Within MACE-MPA-0+D3(BJ) (machine-learned potential), TiSiN2O [Cc, monoclinic] (remark: doubtful: it relaxed to a cell whose proportions differ from the given one's by over 8%) is found to have a shear modulus (Hill average) of 51.21 GPa, a Young's modulus (Hill average) of 132.3 GPa, a Poisson's ratio (Hill average) of 0.292, a longitudinal speed of sound in a polycrystal of 7.650 km/s, a transverse speed of sound in a polycrystal of 4.147 km/s and an elastic Debye temperature of 580.3 K.
Within MACE-MPA-0 (machine-learned potential), NbZrHf2O8 [P2, monoclinic] is found to have a shear modulus (Hill average) of 37.60 GPa, a Young's modulus (Hill average) of 103.9 GPa, a Poisson's ratio (Hill average) of 0.382, a longitudinal speed of sound in a polycrystal of 5.481 km/s, a transverse speed of sound in a polycrystal of 2.398 km/s and an elastic Debye temperature of 333.2 K.
CuAu-I ordered InGaAs2 [P-4m2] was studied in MACE-MPA-0 (machine-learned potential), where its shear modulus (Hill average) equals 24.59 GPa, its Young's modulus (Hill average) equals 64.31 GPa, its elastic constant C11 equals 93.85 GPa, its elastic constant C12 equals 23.26 GPa, its elastic constant C13 equals 47.07 GPa and its elastic constant C33 equals 79.28 GPa.
Within DFT-PBE, TiZrSr2O6 [P4/mmm, tetragonal] is found to have a shear modulus (Hill average) of 96.62 GPa, a Young's modulus (Hill average) of 240.8 GPa, an elastic constant C11 of 309.9 GPa, an elastic constant C12 of 82.25 GPa and an elastic constant C13 of 81.23 GPa.
Within PET-MAD-S 1.6 (machine-learned potential), TaSi3C2Ge2 [P3m1, trigonal] is found to have a shear modulus (Hill average) of 49.41 GPa, a Young's modulus (Hill average) of 133.1 GPa, an elastic constant C11 of 189.4 GPa, an elastic constant C12 of 87.41 GPa, an elastic constant C13 of 124.9 GPa and an elastic constant C33 of 307.4 GPa.
PbGeCSi [P3m1, trigonal] was studied in PET-OMAD-S (machine-learned potential), where its shear modulus (Hill average) equals 44.82 GPa, its Young's modulus (Hill average) equals 113.0 GPa, its elastic constant C11 equals 141.2 GPa, its elastic constant C12 equals 51.31 GPa, its elastic constant C13 equals 39.97 GPa and its elastic constant C33 equals 165.4 GPa.
Ta2ZrHfO8 [C222, orthorhombic] was studied in CHGNet 0.3.0 (machine-learned potential), where its shear modulus (Hill average) equals 20.31 GPa, its Young's modulus (Hill average) equals 57.78 GPa, its Poisson's ratio (Hill average) equals 0.422, its longitudinal speed of sound in a polycrystal equals 4.475 km/s, its transverse speed of sound in a polycrystal equals 1.639 km/s and its elastic Debye temperature equals 230.4 K.
TiLi8O6 [P6_3cm, hexagonal] was studied in PET-MAD-S 1.6 (machine-learned potential), where its shear modulus (Hill average) equals 57.76 GPa, its Young's modulus (Hill average) equals 140.2 GPa, its elastic constant C11 equals 151.3 GPa, its elastic constant C12 equals 49.70 GPa, its elastic constant C13 equals 46.89 GPa and its elastic constant C33 equals 144.2 GPa.
Sr2TiSnO6 [Fm-3m] (on the lattice of Ba2TiSnO6) was studied in DFT-PBE, where its shear modulus (Hill average) equals 78.38 GPa, its Young's modulus (Hill average) equals 193.4 GPa, its elastic constant C11 equals 222.3 GPa, its elastic constant C12 equals 70.30 GPa and its elastic constant C44 equals 80.02 GPa.
When unstrained SnSe (Pnma) is measured, the shear modulus is 9.7 GPa (ultrasonic pulse echo) and the Poisson's ratio is 0.37 (ultrasonic pulse echo). When unstrained SnSe (α, Pnma) is measured, the Young's modulus is 39 GPa. Within DFT-PBE, SnSe [Fm-3m, cubic] (fixed GeSe cell) is found to have a shear modulus (Hill average) of 37.20 GPa, a Young's modulus (Hill average) of 100.2 GPa, an elastic constant C11 of 275.8 GPa, an elastic constant C12 of 24.71 GPa, an elastic constant C44 of 11.13 GPa and a Poisson's ratio (Hill average) of 0.346.
NbTa2Ti3C6 [P3m1, trigonal] was studied in PET-MAD-S 1.6 (machine-learned potential), where its shear modulus (Hill average) equals 169.4 GPa, its Young's modulus (Hill average) equals 413.5 GPa, its elastic constant C11 equals 463.1 GPa, its elastic constant C12 equals 123.0 GPa, its elastic constant C13 equals 155.6 GPa and its elastic constant C33 equals 424.4 GPa.
Within SevenNet-l3i5 (machine-learned potential), LaB12Si [P4/mmm, tetragonal] is found to have a shear modulus (Hill average) of 46.12 GPa, a Young's modulus (Hill average) of 126.4 GPa, an elastic constant C11 of 348.1 GPa, an elastic constant C12 of 68.72 GPa, an elastic constant C13 of 65.58 GPa and an elastic constant C33 of 370.4 GPa.
Within SevenNet-l3i5 (machine-learned potential), In3Te2S [P-3m1, trigonal] is found to have a shear modulus (Hill average) of 15.92 GPa, a Young's modulus (Hill average) of 42.56 GPa, an elastic constant C11 of 63.74 GPa, an elastic constant C12 of 33.34 GPa, an elastic constant C13 of 34.60 GPa and an elastic constant C33 of 58.36 GPa.
Within MACE-MPA-0 (machine-learned potential), GeS [R3m, rhombohedral] is found to have a shear modulus (Hill average) of 20.29 GPa, a Young's modulus (Hill average) of 53.02 GPa, an elastic constant C11 of 90.15 GPa, an elastic constant C12 of 32.67 GPa, an elastic constant C13 of 37.61 GPa and an elastic constant C33 of 43.60 GPa.
Within LAK, GeSi3 [P-4m2] is found to have a shear modulus (Hill average) of 70.25 GPa, a Young's modulus (Hill average) of 167.1 GPa, an elastic constant C11 of 191.6 GPa, an elastic constant C12 of 24.28 GPa and an elastic constant C13 of 53.20 GPa.
Within MACE-MPA-0 (machine-learned potential), Co2RhPt [R-3m, rhombohedral] is found to have a shear modulus (Hill average) of 112.2 GPa, a Young's modulus (Hill average) of 289.0 GPa, an elastic constant C11 of 416.2 GPa, an elastic constant C12 of 166.5 GPa, an elastic constant C13 of 127.3 GPa and an elastic constant C33 of 380.6 GPa.
Ag5CuIn2 [Pm] was studied in PET-MAD-S 1.6 (machine-learned potential), where its shear modulus (Hill average) equals 27.19 GPa and its Young's modulus (Hill average) equals 73.55 GPa.
rocksalt ScN [Fm-3m, cubic] was studied in DFT-PBE, where its shear modulus (Hill average) equals 155.5 GPa, its Young's modulus (Hill average) equals 370.0 GPa, its elastic constant C11 equals 386.6 GPa, its elastic constant C12 equals 104.8 GPa, its elastic constant C44 equals 166.1 GPa and its Poisson's ratio (Hill average) equals 0.190.
Ti4C3N [Pm-3m, cubic] was studied in MACE-MPA-0 (machine-learned potential), where its shear modulus (Hill average) equals 209.8 GPa, its Young's modulus (Hill average) equals 506.9 GPa, its elastic constant C11 equals 610.6 GPa, its elastic constant C12 equals 128.7 GPa, its elastic constant C44 equals 191.3 GPa and its Poisson's ratio (Hill average) equals 0.208.
Within SevenNet-l3i5 (machine-learned potential), SnSi7 [Pmm2] (on the lattice of GeSi7) is found to have a shear modulus (Hill average) of 37.10 GPa, a Young's modulus (Hill average) of 98.61 GPa, a Poisson's ratio (Hill average) of 0.329, a longitudinal speed of sound in a polycrystal of 6.801 km/s, a transverse speed of sound in a polycrystal of 3.434 km/s and an elastic Debye temperature of 416.8 K.
W2IrAg [Pmm2] was studied in PET-OMat-S (machine-learned potential), where its shear modulus (Hill average) equals 102.8 GPa, its Young's modulus (Hill average) equals 272.2 GPa, its Poisson's ratio (Hill average) equals 0.324, its longitudinal speed of sound in a polycrystal equals 4.729 km/s, its transverse speed of sound in a polycrystal equals 2.413 km/s and its elastic Debye temperature equals 321.4 K.
MnCoAg2O4 [I-4m2, tetragonal] was studied in PET-OMat-S (machine-learned potential), where its shear modulus (Hill average) equals 32.42 GPa, its Young's modulus (Hill average) equals 89.82 GPa, its elastic constant C11 equals 182.4 GPa, its elastic constant C12 equals 140.4 GPa, its elastic constant C13 equals 90.94 GPa and its elastic constant C33 equals 175.1 GPa.
TaLuO4 [Cmmm, orthorhombic] was studied in MACE-MPA-0 (machine-learned potential), where its shear modulus (Hill average) equals 84.24 GPa and its Young's modulus (Hill average) equals 218.9 GPa.
AlCrTi4N2 [P-6m2, hexagonal] was studied in MACE-MPA-0 (machine-learned potential), where its shear modulus (Hill average) equals 92.30 GPa, its Young's modulus (Hill average) equals 230.7 GPa, its elastic constant C11 equals 287.8 GPa, its elastic constant C12 equals 112.3 GPa, its elastic constant C13 equals 77.22 GPa and its elastic constant C33 equals 276.9 GPa.
Within GFN1-xTB (tight binding), Ge5C3 [Pmm2, orthorhombic] is found to have a shear modulus (Hill average) of 72.52 GPa and a Young's modulus (Hill average) of 181.2 GPa.
C15 Al2Sc was studied in PET-OMat-S (machine-learned potential), where its shear modulus (Hill average) equals 71.90 GPa, its Young's modulus (Hill average) equals 169.4 GPa, its elastic constant C11 equals 186.9 GPa, its elastic constant C12 equals 37.97 GPa, its elastic constant C44 equals 70.22 GPa and its Poisson's ratio (Hill average) equals 0.178.
In experiments on PbSe (Fm-3m) at ambient pressure, the shear modulus is 25.4 GPa, the Young's modulus is 64.8 GPa, the C12 is 19.3 GPa (300 K), the C44 is 15.91 GPa (298 K) and the Poisson's ratio is 0.28. In experiments on PbSe (rock salt, Fm-3m) at ambient pressure, the C11 is 123.7 GPa (298 K). Within DFT-PBE, PbSe [Fm-3m] (at 4 GPa) is found to have a shear modulus (Hill average) of 31.39 GPa, a Young's modulus (Hill average) of 80.92 GPa, an elastic constant C11 of 161.3 GPa, an elastic constant C12 of 15.29 GPa, an elastic constant C44 of 16.38 GPa and a Poisson's ratio (Hill average) of 0.289.
Sc2SbFeO6 [Cm] was studied in PET-OMat-S (machine-learned potential), where its shear modulus (Hill average) equals 24.78 GPa, its Young's modulus (Hill average) equals 64.56 GPa, its Poisson's ratio (Hill average) equals 0.302, its longitudinal speed of sound in a polycrystal equals 4.906 km/s, its transverse speed of sound in a polycrystal equals 2.611 km/s and its elastic Debye temperature equals 340.4 K.
Within PET-OMAD-S (machine-learned potential), ZrHfSi2 [P2_1/c, monoclinic] is found to have a shear modulus (Hill average) of 88.73 GPa, a Young's modulus (Hill average) of 219.8 GPa, a highest zone-centre vibration of the computed cell of 398.9 cm⁻¹ and an energy relative to the Pmn21 order of 1.799 meV/atom.
Within PET-OMat-S (machine-learned potential), W3NbC2N2 [Pmm2, orthorhombic] is found to have a shear modulus (Hill average) of 234.8 GPa, a Young's modulus (Hill average) of 575.8 GPa, a Poisson's ratio (Hill average) of 0.226, a longitudinal speed of sound in a polycrystal of 7.002 km/s, a transverse speed of sound in a polycrystal of 4.165 km/s and an elastic Debye temperature of 623.4 K.
Within PBE+D3(BJ), Mo4S2Se3Te3 [P3m1, trigonal] is found to have a shear modulus (Hill average) of 40.53 GPa, a Young's modulus (Hill average) of 97.38 GPa, an elastic constant C11 of 175.0 GPa, an elastic constant C12 of 37.51 GPa, an elastic constant C13 of 13.88 GPa and an elastic constant C33 of 67.45 GPa.
TiAlCN [R3m, rhombohedral] was studied in PET-MAD-S 1.6 (machine-learned potential), where its shear modulus (Hill average) equals 199.1 GPa, its Young's modulus (Hill average) equals 480.5 GPa, its elastic constant C11 equals 562.0 GPa, its elastic constant C12 equals 115.9 GPa, its elastic constant C13 equals 118.5 GPa and its elastic constant C33 equals 632.6 GPa.